Computed values

scheelite-type zirconium germanate | PBE0 | atomic volume 10.4 Å³/atom; vs measured: volume = 10.41 Å³/atom (diffraction)